Computed values

We ran PET-MAD-S 1.6 (machine-learned potential) on Au2S (Pn-3m) and found that its bulk modulus is 69 GPa. Experiment gives it a bulk modulus of 18.6 GPa (cubic cuprite-type, powder, 300 K, diamond-anvil cell synchrotron XRD).

We ran DFT (LDA) on B1 PbS and found that its calculated minimum direct band gap is 0.206 eV. In experiments on it, the smallest direct gap is 0.41 eV (rocksalt, 300 K).